Calculated properties

In the lab, Cs3Sb (alloy, Fd-3m) shows a band gap of 1.6 eV (300 K). Calculations on Cs3Sb [P63/mmc, no. 194] with PBE (remark: doubtful: the gap is so narrow that the bands may be crossed or inverted) yield a calculated min. direct gap of 0.300 eV. Measurements on ZrO2 (monoclinic, P21/c) find a smallest direct gap of 5.3 eV (electron energy loss spectroscopy). Calculations on ZrO2 [Pbcn, no. 60] with HSE06@PBE yield a calculated min. direct gap of 6.202 eV. With GW (G₀W₀@PBE), we obtain for BeCl2 [P-3m1] (+1.6% uniaxial strain along [1-100]) a calculated min. direct gap of 8.516 eV. Calculations on Ge2N2O [Cmc21, no. 36] (-3% biaxial strain in the (010) plane) with HSEsol yield a calculated min. direct gap of 4.427 eV. Calculations on NaLiB2F8 [Amm2, no. 38] (-1% biaxial strain in the (010) plane) with HSE06@PBE yield a calculated min. direct gap of 10.80 eV. Calculations on GaAlAsSb [R3m] (at 1 GPa) with PBE0@PBE yield a calculated min. direct gap of 1.543 eV. Calculations on a nanosheet of GaS with PW91 yield a calculated min. direct gap of 2.742 eV. Calculations on SrCd2As2 [P-3m1, no. 164] with GW (G₀W₀@PBE) yield a calculated min. direct gap of 0.725 eV. Calculations on InGaSSe [P3m1, no. 156] (+4.5% biaxial strain in the (0001) plane) with r2SCAN+D3(BJ) yield a calculated min. direct gap of 0.449 eV. Calculations on Mg2Zn3S4Se [R3m, no. 160] (on the lattice of Cd2Zn3S4Se) with HSEsol yield a calculated min. direct gap of 2.599 eV. With LAK, we obtain for Mg3ZnO4 [Cmmm] (-2.4% uniaxial strain along [010]) a calculated min. direct gap of 4.195 eV. With AM05, we obtain for Pb2HfTiO6 [P4mm, no. 99] (+1.5% biaxial strain in the (100) plane, other dimensions held) a calculated min. direct gap of 2.772 eV.